Simulation summary

delafossite cuprous aluminate [R-3m] | LDA | calculated direct band gap 2.560 eV
hexagonal Mg3Hg [P63/mmc] | r²SCAN | calculated electronic band gap 0.00 eV [observed: band gap = 0 eV (hP8 (Na3As), a metal, no gap)]
AlSb [Cmcm], +3% uniaxial strain along [010], other dimensions held | revPBE | calculated electronic band gap 0.00 eV [observed: unstrained AlSb (phase not stated): band gap = 1.6 eV (indirect, conduction minimum at X)]
hexagonal SbTaSe4 [P-6m2] | rev-vdW-DF2 | density of states within about 0.2 eV of the Fermi energy 0.680 states/eV per atom
trigonal Ag3Bi2SbS6 [P-3m1] | SevenNet-l3i5 (machine-learned potential) (remark: without LO-TO splitting) | ω_max(Γ) 249 cm^-1
orthorhombic Sn2CO6 [C222] | r2SCAN+D3(BJ) (remark: doubtful: it includes the strain energy of another functional's geometry) | formation energy from the elements -1.21 eV atom⁻¹
Sc6GaN7 [Immm], +1% biaxial strain in the (100) plane, other dimensions held | PBEsol | average distance from each atom to its closest neighbor 2.217 Å | shortest N nearest-neighbour distance 2.183 Å | distance from nitrogen to the furthest atom in its first coordination sphere 2.256 Å
orthorhombic TiZr3O8 [C222] | MACE-MPA-0+D3(BJ) (machine-learned potential) (remark: without LO-TO splitting) | ω_max(Γ) 755 cm^-1
monoclinic Ti2PtPdSi4 [Pm], +2% [010] uniaxial strain, lateral dimensions fixed | PBE | density of states within about 0.2 eV of the Fermi energy 0.448 states/eV per atom | strain energy per atom 3.100 meV per atom | σ_uniaxial (tensile > 0) 3.496 GPa
monoclinic YGaN2 [Cm] | PBEsol | hole effective mass (harmonic mean over directions) 0.657 m_0
CuAu-ordered Ga2SbAs [P-4m2] | PBEsol | elastic modulus C44 43.63 GPa | Hill-averaged Poisson ratio 0.253 | HV (empirical estimate) 5.248 GPa | vL (polycrystal) 4.388 km/s | transverse acoustic velocity vT in polycrystalline form 2.524 km/s | ΘD (elastic) 283.2 K
orthorhombic Mn5FeGe2 [Amm2] | PBEsol | formation energy from the elements -0.11 eV atom⁻¹
monoclinic Bi2TiWO8 [C2] | PBE | volume 13.3 Å³/atom
tetragonal SiGe5N8 [I-4], (001) plane strained biaxially by +2%, remaining dimensions unchanged | PET-OMAD-S (machine-learned potential) | strain energy per atom 11.61 meV per atom | average in-plane normal stress (+ tensile, − compressive) 8.164 GPa
3C-silicon carbide, -1.5% [001] uniaxial strain, lateral dimensions fixed | non-SCC DFTB (tight binding) | strain energy per atom 3.003 meV per atom | σ_uniaxial (tensile > 0) -6.177 GPa
trigonal CrTiMoN3 [P3m1], fixed CrTiZrN3 cell | r²SCAN | total magnetic moment per atom 0.48 μ_B/atom
hexagonal Ge3Si3N8 [P-6], +1% [0001] uniaxial strain, lateral dimensions fixed | PBEsol (remark: without LO-TO splitting) | ω_max(Γ) 967 cm^-1
cubic Co3S4 (tricobalt tetrasulfide) [Fd-3m] | WC | density of states within about 0.4 eV of the Fermi energy 0.625 states/eV per atom
trigonal CdZnSeTe [P3m1] | PBEsol | calculated electronic band gap 0.64 eV
monoclinic PdAu4Cu3Sn4 [C2/m], -1.6% [010] uniaxial strain | PBE | calculated electronic band gap 0.00 eV
trigonal Al3P2As [P3m1], biaxially strained by -1.2% in the (0001) plane | PBEsol | a 3.870 Å | c 9.661 Å | density 2.886 g/cm3 | average distance from each atom to its closest neighbor 2.375 Å | shortest As nearest-neighbour distance 2.409 Å | distance from arsenic to the furthest atom in its first coordination sphere 2.451 Å
VMoS2Se2, 2D sheet | PBEsol | average distance from each atom to its closest neighbor 2.390 Å | thickness between the outermost atoms 3.204 Å | a 3.187 Å | lattice constant b 5.524 Å | mean Mo-site bond distance (CN = 6) 2.459 Å
monoclinic KLaPdO3 [C2/m], biaxially strained by +1.6% in the (010) plane | SevenNet-l3i5 (machine-learned potential) | volume 17.1 Å³/atom [observed: unstrained KLaPdO3 (C2/m): volume = 15.97 Å³/atom (294 K, diffraction)]
tetragonal Ba2ZrTiO6 [P4/mmm] | HSE06 | calculated electronic band gap 3.17 eV [observed: Ba2ZrTiO6 (alloy, Pm-3m): band gap = 3.3 eV (diffuse reflectance)]